First-principles data

| compound | symmetry | case | experiment | theory | remark | result |
|---|---|---|---|---|---|---|
| CuCoSe2Br4 | Fdd2 | - | - | r2SCAN+rVV10 | - | mean atomic volume 23.9 Å3/atom |
| Ni2ZnB | No. 12 | - | - | DFT-r2SCAN | - | bulk modulus 193 GPa |
| RuBeGe | Pnma | - | - | DFT-r2SCAN | - | mean atomic volume 12.5 Å3/atom |
| NiSi | Pmmn | - | NiSi (Pnma): volume 12.10 Å³/atom (diffraction) | DFT-r2SCAN | - | mean atomic volume 11.3 Å3/atom |
| BaUTiO6 | No. 129 | - | BaUTiO6 (P21/c): volume 15.32 Å³/atom (diffraction) | r2SCAN+U | - | mean atomic volume 15.5 Å3/atom |
| CoMnSe2 | R3m | - | - | r2SCAN+rVV10 | - | mean atomic volume 22.6 Å3/atom |
| Y3Bi5Se12 | No. 160 | - | - | r2SCAN+rVV10 | - | D_calc 6.51 g/cm3; energy relative to competing phases 26 meV per atom; E_coh per atom 3.98 eV/atom |
| BaPt3Zn5 | No. 63 | - | - | r2SCAN+rVV10 | - | D_calc 10.38 g/cm3; energy relative to competing phases 32 meV per atom; E_coh per atom 3.79 eV/atom; density of states at the Fermi level 0.37 per eV per atom |
| cobalt(IV) fluoride | No. 14 | - | - | r2SCAN+U | the magnetic order is undecided | max. atomic moment 2.29 μB; μ0M 0.57 T; energy by which FM order is favored over the best competing order 0.0 meV per magnetic atom |
| kanonaite (MnAlSiO5) | - | - | - | r2SCAN+U | - | mean atomic volume 11.5 Å3/atom |
| GdRu4Si3B | No. 129 | - | - | DFT-PBE | - | net magnetization 0.77 μB per atom |
| (HClO)2(Cl2) | No. 14 | - | - | r2SCAN+D4 | - | formation energy per atom -0.36 eV/atom |
| S4I | No. 11 | - | - | r2SCAN+D4 | - | calculated minimum direct band gap 2.14 eV |
| NaFe4S4 | Cmmm | element: Fe | - | PBEsol, harmonic | - | lowest Γ-point optical phonon frequency (PBEsol, negative if imaginary) 89 cm^-1; highest Γ-point phonon frequency without LO-TO splitting (PBEsol) 427 cm^-1; lowest cell-doubling zone-boundary phonon frequency from PBEsol (imaginary frequencies given as negative) 10 cm^-1; GGA-PBEsol frequency of the leading phonon instability (negative, 0 if absent) 0 cm^-1; maximum phonon frequency (PBEsol) 435 cm^-1; ⟨ωph⟩ from PBEsol 273 cm^-1 |
| GdCu6O8I | No. 225 | - | - | DFT-r2SCAN | - | mean atomic volume 12.5 Å3/atom |
| Hg3TeI2 | No. 1 | - | - | rev-vdW-DF2 | - | formation energy per atom -0.14 eV/atom |